cubic lutetium bismuth phosphide Lu4Bi3P in Pm-3m, No. 221; revTPSS (remark: without LO-TO splitting); highest zone-center phonon 163 cm-1
cubic palladium silicide PdSi in P213, No. 198; PBEsol (remark: without LO-TO splitting); highest zone-center phonon 280 cm-1
orthorhombic Cu-Al compound CuAl5 in Pmmn, No. 59; EAM (force field) (remark: without LO-TO splitting); highest zone-center phonon 406 cm-1
AuZn2 in I4/mmm, +1.5% uniaxial strain along [110]; vdW-DF-cx (remark: without LO-TO splitting); highest zone-center phonon 225 cm-1
Li8PtO6 in R-3, at 2.5 GPa; PBEsol (remark: without LO-TO splitting); highest zone-center phonon 683 cm-1
cadmium titanium chloride CdTiCl6, ultrathin sheet; PET-OMat-S (machine-learned potential) (remark: without LO-TO splitting); highest zone-center phonon 349 cm-1
rhombohedral silver lanthanum oxide AgLaO2 in R-3m, No. 166; PBE (remark: without LO-TO splitting); highest zone-center phonon 388 cm-1
monoclinic Ge11C in Cm, No. 8; SevenNet-0 (machine-learned potential) (remark: without LO-TO splitting); highest zone-center phonon 528 cm-1
B20 MnSi; MACE-MPA-0 (machine-learned potential) (remark: without LO-TO splitting); highest zone-center phonon 400 cm-1 [lab value: highest zone-centre phonon = 452 cm⁻¹ (single crystal, 17 K, Raman scattering)]
orthorhombic ordered In0.5Al0.5P0.5Sb0.5 in Pmm2, No. 25, -1% uniaxial strain along [001]; PBEsol (remark: without LO-TO splitting); highest zone-center phonon 367 cm-1
tetragonal ordered CdSe0.5Te0.5 in P-4m2, No. 115; rev-vdW-DF2 (remark: without LO-TO splitting); highest zone-center phonon 163 cm-1
tetragonal Sc2Se2Te in I-4m2, No. 119; RPBE (remark: without LO-TO splitting); highest zone-center phonon 272 cm-1
MnFePd2 in Pmmm; MACE-MPA-0 (machine-learned potential) (remark: not the ground state; without LO-TO splitting); highest zone-center phonon 218 cm-1
4H-Ge in P63/mmc, +3.38% shear strain between [1-100] and [0001]; PBEsol (remark: without LO-TO splitting); highest zone-center phonon 290 cm-1 [lab value: unstrained Ge (diamond, Fd-3m): highest zone-centre phonon = 300.7 cm⁻¹ (single crystal, 298 K, Raman scattering)]
wurtzite GaP in P63mc, No. 186, +1.5% biaxial strain in the (0001) plane; r2SCAN (remark: without LO-TO splitting); highest zone-center phonon 370 cm-1 [lab value: unstrained GaP (F-43m): highest zone-centre phonon = 364.2 cm⁻¹ (far-infrared ellipsometry)]
trigonal ordered In0.5Ga0.5As in P3m1, No. 156, -1.6% biaxial strain in the (0001) plane; PBEsol (remark: without LO-TO splitting); highest zone-center phonon 256 cm-1
monoclinic Fe-Pt-Ni compound FePt2Ni in P2/m, No. 10; PET-OMat-S (machine-learned potential) (remark: without LO-TO splitting); highest zone-center phonon 240 cm-1
NaLiTa2O6 in Amm2; SevenNet-0 (machine-learned potential) (remark: without LO-TO splitting); highest zone-center phonon 869 cm-1
trigonal tin titanium sulfide SnTiS4 in P-3m1, No. 164; PET-OMAD-S+D3(BJ) (machine-learned potential) (remark: without LO-TO splitting); highest zone-center phonon 375 cm-1
rhombohedral ordered Sn0.75Si0.25O2 in R-3, No. 148; MACE-MPA-0 (machine-learned potential) (remark: without LO-TO splitting); highest zone-center phonon 708 cm-1
tetragonal perovskite TiBaO3; PET-MAD-S 1.6 (machine-learned potential) (remark: without LO-TO splitting); highest zone-center phonon 527 cm-1 [lab value: highest zone-centre phonon = 519 cm⁻¹ (polycrystal, Raman)]
monoclinic ordered ZrNiGe1.5Si0.5 in Pm, No. 6; MACE-MPA-0 (machine-learned potential) (remark: without LO-TO splitting); highest zone-center phonon 323 cm-1
CuAu-ordered In0.5Ga0.5Sb, +2% biaxial strain in the (001) plane, other dimensions held; LDA (remark: without LO-TO splitting); highest zone-center phonon 193 cm-1
orthorhombic TiGeO4 in Cmmm, No. 65, -1.6% biaxial strain in the (001) plane; PBE (remark: without LO-TO splitting); highest zone-center phonon 801 cm-1
trigonal Ir-Co-Al compound Ir2CoAl in P3m1, No. 156; PET-OMat-S (machine-learned potential) (remark: without LO-TO splitting); highest zone-center phonon 369 cm-1
galena (PbS), +0.75% uniaxial strain along [001]; PBEsol (remark: without LO-TO splitting); highest zone-center phonon 76 cm-1 [lab value: unstrained PbS (Fm-3m): highest zone-centre phonon = 65.04 cm⁻¹ (300 K, zone-centre TO phonon)]
monoclinic Fe-Pt-Pd-Ag compound Fe3Pt2Pd3Ag4 in P2/m, No. 10; PET-OMat-S (machine-learned potential) (remark: not the ground state; without LO-TO splitting); highest zone-center phonon 204 cm-1
CuP2 in P21/c, +2.4% uniaxial strain along [010]; PBEsol (remark: without LO-TO splitting); highest zone-center phonon 482 cm-1 [lab value: CuP2 (monoclinic, P21/c): highest zone-centre phonon = 496 cm⁻¹ (film, 300 K, Raman)]
cubic K3Sb in Fm-3m, No. 225, on the lattice of K3Bi; PET-MAD-S 1.6 (machine-learned potential) (remark: without LO-TO splitting); highest zone-center phonon 112 cm-1
La2FeCoSi2 in P-4m2; PET-OMat-S (machine-learned potential) (remark: without LO-TO splitting); highest zone-center phonon 373 cm-1
trigonal calcium zirconium oxide CaZrO3 in P3m1, No. 156, -1% biaxial strain in the (0001) plane; rigid-ion Morse (force field) (remark: without LO-TO splitting); highest zone-center phonon 795 cm-1
tin sulfide SnS, ultrathin sheet, +1.6% uniaxial strain along a shortest lattice vector; LDA (remark: without LO-TO splitting); highest zone-center phonon 299 cm-1